First-principles data

Mg<sub>3</sub>Zn<sub>3</sub>SSe<sub>5</sub> [Cm], +0.75% biaxial strain in the (001) plane
functional: r²SCAN
directionally averaged hole effective mass (harmonic mean): 0.418 m₀
ΔE vs. the undeformed cell: 0.899 meV per atom
mean in-plane stress σ<sub>∥</sub> (positive = tensile): 0.832 GPa

Al<sub>2</sub>ScIn<sub>3</sub>N<sub>6</sub> [C2]
functional: PET-MAD-S 1.6 (machine-learned potential)
remark: without LO-TO splitting
top zone-centre optical mode: 693 1/cm

K<sub>2</sub>CoV<sub>2</sub>O<sub>7</sub> [P-42<sub>1</sub>m]
functional: PBE+U
maximum local spin moment: 2.680 μB

Zn2AsBr [R3m, #160]
functional: DFT-LDA
V/N: 23.7 Å³/atom

MgCd<sub>2</sub>S<sub>3</sub> [P6<sub>3</sub>mc], at 3 GPa
functional: DFT-LDA
V/N: 22.8 Å³/atom

Co2PtNi9 [P4/mmm]
functional: SCAN
V/N: 10.9 Å³/atom

TaNiSi [F-43m]
functional: PET-OMat-S (machine-learned potential)
polycrystalline longitudinal elastic wave velocity v<sub>l</sub>: 5.370 km/s
polycrystalline transverse sound velocity: 2.575 km/s
Debye temperature from elastic wave velocities: 348.9 K

Pd<sub>3</sub>AgCu<sub>2</sub>Sn<sub>2</sub> [Pm], +0.8% biaxial strain in the (001) plane
functional: WC
V/N: 15.8 Å³/atom

wurtzite AlN [P63mc], +1.5% biaxial strain in the (0001) plane, other dimensions held
functional: r2SCAN+D3(BJ)
lowest optical phonon frequency at Γ (imaginary shown as negative): 252.7 1/cm
mean high-frequency relative permittivity: 4.234
long-wavelength index of refraction (isotropic average): 2.058
linear birefringence (e-ray index minus o-ray index): 0.041
measured: unstrained AlN (P63mc): electronic permittivity = 4.6, refractive index = 2.1 (infrared)

ordered Sn<sub>0.2</sub>Ge<sub>0.1</sub>Si<sub>0.7</sub> [R3m]
functional: rev-vdW-DF2
calculated energy gap: 0.00 eV

Ni
functional: GGA-PBEsol
C<sub>44</sub>: 152.8 GPa
maximum local spin moment: 0.679 μB
polycrystalline transverse sound velocity: 3.441 km/s
Debye temperature from elastic wave velocities: 523.8 K
measured: C44 = 125 GPa (single crystal, 300 K), ordered moment = 0.6 μB (for Ni, reduced to saturation at 0 K), transverse speed of sound = 3.13 km/s (polycrystal), Debye temperature = 390 K (fcc)

Mo<sub>9</sub>PtCoCu [P4mm]
functional: MACE-MPA-0 (machine-learned potential)
remark: without LO-TO splitting
top zone-centre optical mode: 212 1/cm